DFT results

AgSn₂ in No. 225 was studied in PW91, where its mean atomic volume equals 26.3 Å^3/atom.
tantalum(IV) telluride in No. 205 was studied in AM05, where its mean atomic volume equals 25.9 Å^3/atom. Measurements on TaTe2 (C2/m) find a volume of 26.32 Å³/atom (diffraction).
Within AM05, ordered Sc₀.₅In₀.₅N in No. 156 is found to have a mean atomic volume of 14.9 Å^3/atom.
ordered Ge₀.₉Si₀.₁ in No. 160 (-1.2% biaxial strain in the (0001) plane) was studied in PET-OMAD-S (machine-learned potential), where its mean atomic volume equals 22.1 Å^3/atom.
Ta₂Nb₂ZrWN₆ in No. 174 was studied in PET-OMat-S (machine-learned potential), where its mean atomic volume equals 11.8 Å^3/atom.
Within PBEsol, alpha-Sn in Fd-3m is found to have a mean atomic volume of 35.0 Å^3/atom. In the lab, it shows a volume of 34.19 Å³/atom (diffraction).
Within PBE, InGaSeTe in No. 69 (+2.4% uniaxial strain along [100]) is found to have a mean atomic volume of 29.6 Å^3/atom.
SnSrZr₂O₆ in No. 38 was studied in MACE-MPA-0 (machine-learned potential), where its mean atomic volume equals 15.0 Å^3/atom.
Within PET-OMAD-S (machine-learned potential), D023 hafnium trialuminide in No. 139 (at 5 GPa) is found to have a mean atomic volume of 16.0 Å^3/atom.
ordered PbI₀.₂₅Br₁.₇₅ in No. 8 was studied in PBEsol, where its mean atomic volume equals 36.8 Å^3/atom.
AuIn₂ in No. 164 was studied in PBE, where its mean atomic volume equals 24.3 Å^3/atom. Measurements on AuIn2 (Fm-3m) find a volume of 22.91 Å³/atom (diffraction).
Ag₃In₃Bi₂ in No. 6 (-2% biaxial strain in the (001) plane) was studied in PBEsol, where its mean atomic volume equals 23.7 Å^3/atom.
Within MACE-MPA-0 (machine-learned potential), TiSi₂O₆ in No. 21 (P2 order with 67% unlike pairs) is found to have a mean atomic volume of 15.9 Å^3/atom.
Within PET-OMat-S+D3(BJ) (machine-learned potential), ordered Ga₀.₅Al₀.₅P in No. 156 (-1% uniaxial strain along [11-20]) is found to have a mean atomic volume of 20.1 Å^3/atom.
TiPtSiGe in No. 31 (+1% uniaxial strain along [100]) was studied in PET-OMat-S (machine-learned potential), where its mean atomic volume equals 16.3 Å^3/atom.
AlBNP in No. 156 (+2% biaxial strain in the (0001) plane) was studied in PET-OMat-S (machine-learned potential), where its mean atomic volume equals 12.0 Å^3/atom.
RuWO₅ in No. 107 was studied in PET-OMat-S (machine-learned potential), where its mean atomic volume equals 17.5 Å^3/atom.
CoNiSi₄ in No. 123 was studied in LDA, where its mean atomic volume equals 12.4 Å^3/atom.
ZrRuN₂ in No. 166 was studied in r2SCAN, where its mean atomic volume equals 10.6 Å^3/atom.
CsKMgSe₂ in No. 115 was studied in LDA, where its mean atomic volume equals 32.7 Å^3/atom.
Er₃Co₅Ni₆B₄ in No. 191 was studied in PBE, where its mean atomic volume equals 11.8 Å^3/atom.
Within PBEsol, TiCoCuAl in No. 25 is found to have a mean atomic volume of 12.7 Å^3/atom.
Within SevenNet-0 (machine-learned potential), rhombohedral bismuth iron oxide in No. 161 is found to have a mean atomic volume of 12.9 Å^3/atom. In the lab, it shows a volume of 12.48 Å³/atom (diffraction).
Within MACE-MPA-0 (machine-learned potential), LaAgZr₂O₆ in No. 123 (at 8 GPa) is found to have a mean atomic volume of 13.7 Å^3/atom.